In experiments on MgV2O4 (tetragonally distorted spinel, I-4m2), the ordered moment is 0.47 μB (for V, neutron diffraction). MgV2O4 (space group Cmcm, #63) was studied in PBEsol, where its density of states within about 0.4 eV of the Fermi energy equals 0.616 states/eV per atom, its spin polarisation in the vicinity of the Fermi level equals 79.57 % and its largest local magnetic moment (spin contribution) equals 1.207 Bohr magnetons.
Hg2Sb2Te5 (space group P-3m1, #164) (P-3m1 configuration, 29% heteroatomic pairs) was studied in PBEsol, where its density of states within about 0.4 eV of the Fermi energy equals 0.337 states/eV per atom.
Within PBEsol, CuAl2O4 spinel is found to have a density of states within about 0.4 eV of the Fermi energy of 0.480 states/eV per atom, a spin polarisation in the vicinity of the Fermi level of -72.12 % and a largest local magnetic moment (spin contribution) of 0.628 Bohr magnetons.
C14 ZrMn2 (ε_[11-20] = -0.75%, uniaxial) was studied in PBEsol, where its density of states within about 0.4 eV of the Fermi energy equals 1.289 states/eV per atom, its spin polarisation in the vicinity of the Fermi level equals 11.40 %, its largest local magnetic moment (spin contribution) equals 0.859 Bohr magnetons, its strain energy per atom equals 0.299 meV/atom and its applied uniaxial stress (σ > 0 for tension) equals -0.802 GPa.
CoCu (space group Imma, #74) was studied in WC, where its density of states within about 0.4 eV of the Fermi energy equals 0.980 states/eV per atom, its spin polarisation in the vicinity of the Fermi level equals -66.35 % and its largest local magnetic moment (spin contribution) equals 1.676 Bohr magnetons.
Within LDA, ZrTa2C3 (space group C2/m, #12) (ordered, space group Immm) is found to have a density of states within about 0.4 eV of the Fermi energy of 0.281 states/eV per atom.
TiTaNb4N6 (space group P3m1, #156) was studied in PBEsol, where its density of states within about 0.4 eV of the Fermi energy equals 0.289 states/eV per atom.
Within PBE, Zr4TaNbMo2N8 (space group Fmm2) (+1% biaxial strain in the (001) plane) is found to have a density of states within about 0.4 eV of the Fermi energy of 0.345 states/eV per atom.